| formula | space group | case | theory | remark | calculated bandgap [eV] | experiment |
|---|---|---|---|---|---|---|
| c-BAs | - | biaxial ε∥ = +1%, (001) plane | HSE06@PBE | - | 1.64 | unstrained BAs (F-43m): band gap 1.8 eV (approximate value) |
| TiSnS4 | No. 164 | biaxial ε∥ = -0.8%, (0001) plane | HSE06 hybrid DFT | - | 1.04 | - |
| RbBiZr2O6 | No. 123 | - | DFT (PBE) | - | 1.99 | - |
| GeSiO4 | No. 12 | - | HSE06@PBE | - | 4.95 | - |
| WMoS3Se | No. 156 | biaxial ε∥ = +2%, (0001) plane | r2SCAN+D3(BJ)-ATM | - | 0.66 | - |
| K2PtI6 | Fm-3m | - | HSE06@PBE | - | 1.12 | K2PtI6 (P4/mnc): optical gap 1.36 eV (powder) |
| Zn3GeO4 | No. 8 | P = 6 GPa | r2SCAN+D3(BJ) | doubtful: the gap is so narrow that the bands may be crossed or inverted | 0.12 | - |
| CuF2 | - | ultrathin sheet | HSE06 hybrid DFT | - | 4.88 | - |